DFT results

Calculations on B2SeS in P63mc with r2SCAN+rVV10 yield a conduction-band effective mass of 0.44 m_e.
With r2SCAN+rVV10, we obtain for Ni$_8$Bi$_8$SI$_2$ in No. 59 a charge-current spin polarization P$_j$ (majority spin positive) of 0.0 %, a √⟨v_F²⟩ of 2.83 10⁵ m/s, a minimum plasma frequency over all directions of 0.70 eV, an electron mean free path–resistivity product λρ_0 of 36.3 10⁻¹⁶ Ω m², a resistivity–mean free path product along the most favorable axis of 13.7 10⁻¹⁶ Ω m² and a ρλ along the worst axis of 227.4 10⁻¹⁶ Ω m².
Calculations on Rb2ScInO4 in R-3m with DFT (r2SCAN) yield an enthalpy of formation of -2.33 eV/atom.
With DFT (r2SCAN), we obtain for ThCoSi in No. 194 a net magnetization of 0.21 μB/atom.
With r2SCAN with independent particles and rev-vdW-DF2's gap, we obtain for monoclinic InSe in C2/m an ion-clamped dielectric constant within the independent-particle approximation (IPA) of 12.56 and a difference in optical absorption threshold between polarizations of 0.33 eV. When InSe (phase not stated) is measured, the electronic permittivity is 4.9 (along c).
With PBEsol with the coupling to phonons, we obtain for Rh2PbBi in P-6m2 a γ of 6.22 mJ/(mol K²).
With DFT (r2SCAN), we obtain for MgHfN$_2$ in No. 166 a bulk modulus K of 197 GPa.
Calculations on SrPd$_2$As$_2$ in No. 139 with r2SCAN+rVV10 yield a calculated band-gap energy of 0.00 eV. In the lab, SrPd2As2 (I4/mmm) shows a band gap of 0 eV (ThCr2Si2 type, collapsed tetragonal, a metal, no gap).
With DFT (r2SCAN), we obtain for scheelite-type rubidium metaperiodate a volume of 19.1 Å3/atom. As measured, RbIO4 (I41/a) has a volume of 19.04 Å³/atom (diffraction).
Calculations on La2NiAuSn2 in P3m1 with DFT (r2SCAN) yield a volume of 25.3 Å3/atom.
With DFT (r2SCAN), we obtain for LaOS in No. 64 a net magnetization of 0.00 μB/atom.
With hybrid DFT (HSE06), we obtain for ZrNF (zirconium nitride fluoride) in No. 14 a static relative permittivity of 21.5.
Calculations on YSn$_3$As$_4$ in No. 221 with DFT (r2SCAN) yield a volume of 24.3 Å3/atom.
With DFT (r2SCAN), we obtain for SrCu$_2$Ge$_2$ in No. 139 an intrinsic resistivity at 300 K of 11.1 μΩ·cm.
With r2SCAN, for the best-conducting or the mean polarisation, we obtain for NbSe$_2$ (niobium(IV) selenide) in No. 12 a lowest plasmon energy for the most conductive or the average polarisation of 20.77 eV.
Calculations on polar lithium osmate with DFT-PBEsol yield a volume of 9.7 Å3/atom.
With r2SCAN+rVV10, we obtain for TlInCl2 in Pmmn an enthalpy of formation of -1.09 eV/atom.
With a learned potential, quasi-harmonic to first order, on a structure that the potential relaxed and DFT didn't, we obtain for K$_4$CaMg$_3$F$_{12}$ in No. 229 an α$_c$ (300 K, MLIP) of 16.7 10⁻⁶/K.
With DFT (r2SCAN), we obtain for OsP3 in Pnma a calculated band-gap energy of 0.00 eV.
With DFT-PBEsol, we obtain for Cs3PtAu2 in P63/mmc a net magnetization of 0.00 μB/atom.
With r2SCAN+rVV10, we obtain for InAl$_2$P$_3$ in No. 44 an electron density-of-states effective mass of 0.50 m_e, a m*$_e$ along the lightest axis of 0.26 m_e, a largest principal value of the conduction-band effective mass tensor of 0.58 m_e, a splitting between the lowest and next conduction bands at the conduction band minimum of 0.75 eV, a valence-band DOS effective mass of 0.98 m_e and a minimum eigenvalue of the hole effective-mass tensor of 0.22 m_e.
Calculations on TiCoGe in No. 189 with DFT (r2SCAN) yield a largest local moment of 1.17 μ_B, a magnetisation μ$_{0M}$ of 0.00 T, a Fermi-level spin polarization magnitude of 0.0 % and an energy change from FM to the most stable non-FM ordering of -81 meV per magnetic atom.
Calculations on IrSn$_2$ in No. 225 with DFT (r2SCAN) yield an electrical resistivity due to phonon scattering at 300 K in the direction of highest conductivity, calculated with r²SCAN of 15.18 μΩ·cm, a maximum-to-minimum directional resistivity ratio from the r²SCAN functional of 1, a phonon contribution to the resistivity at 77 K (Ziman formula, r2SCAN meta-GGA) of 2.91 μΩ·cm, a r2SCAN relative temperature coefficient of the electron-phonon resistivity, d(ln ρ)/dT, at 300 K of 0.35 % per K, a Drude relaxation time at 300 K (r2SCAN) of 8.9 fs and a plasma energy ħω_p (r2SCAN) of 6.00 eV.
Calculations on W$_4$Os in No. 87 with DFT (r2SCAN) yield a volume of 15.6 Å3/atom.
Calculations on Cs2KScF6 in Fm-3m with DFT (r2SCAN) yield a high-frequency dielectric constant ε$_∞$ of 2.22, a frequency of the lowest-lying optical mode of 46 cm^-1, a highest zone-centre vibrational frequency including the LO shift of 532 cm^-1, a highest principal index of refraction of 1.49 and a largest principal Born effective charge of Sc of 3.38 e.
With DFT (r2SCAN), we obtain for HgBC$_4$N$_4$ in No. 148 an enthalpy of formation of 0.35 eV/atom.
With DFT (LDA), we obtain for hydrogen chloride phase III a TDDFT absorption depth at 30.4 nm of 355.9 nm, a TDDFT absorption depth at 58.4 nm of 12.8 nm, a TDDFT reflectance at 30.4 nm of 0.22 %, a TDDFT reflectance at 58.4 nm of 5.9 % and a ratio of the absorption depth at 30.4 nm to that at 58.4 nm of 27.7.
Calculations on Li2BeF4 in Pnma with DFT (r2SCAN) yield a net magnetization of 0.00 μB/atom.
Calculations on InGaO$_3$ in No. 161 with a calculation of effective masses (r2SCAN on HSE06's structure, without spin-orbit coupling) yield a minimum eigenvalue of the hole effective-mass tensor of 2.35 m_e, a highest hole effective mass in any crystal direction of 2.55 m_e, a splitting between the top two valence bands at the VBM of 0.22 eV, a smallest r2SCAN-calculated vertical energy difference between the electron band and the next band near the CB edge of 3.44 eV and a smallest separation ΔE$_{min}$ to the next band for near-edge hole states of 0.00 eV.
With mBJ, we obtain for chalcopyrite-type zinc tin antimonide a calculated offset of the smallest direct gap above E$_g$ from the modified Becke–Johnson (mBJ) potential of 0.00 eV.
Calculations on PbCeThO$_6$ in No. 44 with r2SCAN+rVV10 yield a ρ$_{calc}$ of 9.19 g/cm^3, a decomposition energy (negative if stable) of 113 meV/atom and an atomization energy per atom of 6.34 eV/atom.
With hybrid DFT (HSE06), we obtain for CuScCl$_4$ in No. 7 a calculated direct gap E$_g$^dir of 3.55 eV.